DFT results

Q: What does GFN1-xTB (tight binding) give for tetragonal SnGe9 [No. 119]?
A: The cell volume per atom is 25.1 Å3/atom.

Experimentally, Ba2ZnWO6 (Fm-3m) has a volume of 13.37 Å³/atom (diffraction).
Q: What does PET-OMAD-S+D3(BJ) (machine-learned potential) give for cubic Ba2ZnWO6 [No. 225]?
A: The cell volume per atom is 13.0 Å3/atom.

Q: What does HSE06 give for rhombohedral Nb2ZnAl3 [No. 166]?
A: The cell volume per atom is 15.4 Å3/atom.

Q: What does r²SCAN give for NiIn4Ag [P4/mmm]?
A: The cell volume per atom is 20.6 Å3/atom.

In experiments on C10H12N2 (P-1), the volume is 8.84 Å³/atom (100 K, diffraction).
Q: What does PET-OMat-S+D3(BJ) (machine-learned potential) give for C10H12N2 [P-1] (remark: doubtful: it relaxed to a cell whose proportions differ from the given one's by over 8%)?
A: The cell volume per atom is 8.9 Å3/atom.

Task: estimate the SOGGA result for orthorhombic ZrRh6Au2 [No. 71].
Answer: cell volume per atom 14.7 Å3/atom

Q: What does r²SCAN+D3(BJ) give for C26H12Cl4GaTe14 [P21/m]?
A: The cell volume per atom is 19.1 Å3/atom.

Experiment gives Li5SbO5 (C2/m) a volume of 9.64 Å³/atom (diffraction).
Task: estimate the HSE06 result for Li5SbO5 [C2/m].
Answer: cell volume per atom 9.7 Å3/atom

When Ca2GeO4 (Pnma) is measured, the volume is 14.46 Å³/atom (295 K, diffraction).
Task: estimate the r²SCAN result for K2NiF4-type Ca2GeO4 [No. 139].
Answer: cell volume per atom 11.7 Å3/atom

Task: estimate the r²SCAN result for hexagonal Pd2Cd [No. 194].
Answer: cell volume per atom 16.6 Å3/atom

Q: What does TM give for cubic Be5Fe [No. 216] (-1.5% uniaxial strain along [001])?
A: The cell volume per atom is 8.0 Å3/atom.

Task: estimate the PBEsol result for tetragonal GdMnRuSi2 [No. 119].
Answer: cell volume per atom 16.0 Å3/atom

Q: What does PBEsol give for tetragonal Hf3Te [No. 82]?
A: The cell volume per atom is 21.4 Å3/atom.

Task: estimate the PET-OMat-S (machine-learned potential) result for tetragonal Mg4Sc2N [No. 139].
Answer: cell volume per atom 21.2 Å3/atom

Q: What does PBEsol give for monoclinic Mg2ZrMoN4 [No. 10]?
A: The cell volume per atom is 10.5 Å3/atom.

Q: What does PET-MAD-S 1.6 (machine-learned potential) give for Nb4Au3 [P6/mmm]?
A: The cell volume per atom is 17.9 Å3/atom.

In experiments on unstrained ZnWO4 (P2/c), the volume is 11.03 Å³/atom (diffraction).
Task: estimate the PBEsol result for monoclinic ZnWO4 [No. 13] (+2% biaxial strain in the (010) plane).
Answer: cell volume per atom 11.2 Å3/atom

Q: What does PBEsol give for tetragonal TlRbLi2Te2 [No. 99]?
A: The cell volume per atom is 29.9 Å3/atom.

Q: What does r²SCAN+SOC give for rhombohedral Mg2ScN [No. 166]?
A: The cell volume per atom is 17.6 Å3/atom.

Task: estimate the r²SCAN result for rhombohedral MgCu4P2 [No. 166] (+2% uniaxial strain along [11-20]).
Answer: cell volume per atom 13.7 Å3/atom

Q: What does r²SCAN give for monoclinic Sn4Ge2Se3Te3 [No. 10]?
A: The cell volume per atom is 27.8 Å3/atom.

Experiment gives C18H10F2N2O4 (P-1) a volume of 10.92 Å³/atom (293 K, diffraction).
Task: estimate the r²SCAN+rVV10 result for triclinic C18H10F2N2O4 [No. 2].
Answer: cell volume per atom 9.8 Å3/atom

Q: What does LDA give for tetragonal BaSrCl4 [No. 123]?
A: The cell volume per atom is 27.8 Å3/atom.

Q: What does r²SCAN give for tetragonal BaRuO4 [No. 141]?
A: The cell volume per atom is 18.9 Å3/atom.

Q: What does PBEsol give for monoclinic PtNiGeSi [No. 6]?
A: The cell volume per atom is 14.0 Å3/atom.

Q: What does PBEsol give for trigonal Sn3Sb2Se6 [No. 162]?
A: The cell volume per atom is 27.9 Å3/atom.

Task: estimate the PBEsol result for tetragonal ScTiCo2 [No. 123].
Answer: cell volume per atom 13.7 Å3/atom

Task: estimate the rVV10 result for CCl3F3Sn [C2/m].
Answer: cell volume per atom 22.9 Å3/atom

Q: What does MACE-MPA-0 (machine-learned potential) give for tetragonal Co5Ir [No. 123]?
A: The cell volume per atom is 11.7 Å3/atom.

Q: What does r²SCAN give for RbKNaSb [P-6m2]?
A: The cell volume per atom is 39.6 Å3/atom.

Q: What does r²SCAN give for trigonal BaPb2Te3 [No. 164]?
A: The cell volume per atom is 37.9 Å3/atom.

Q: What does PBEsol give for ScNiBi2 [P4/nmm]?
A: The cell volume per atom is 21.6 Å3/atom.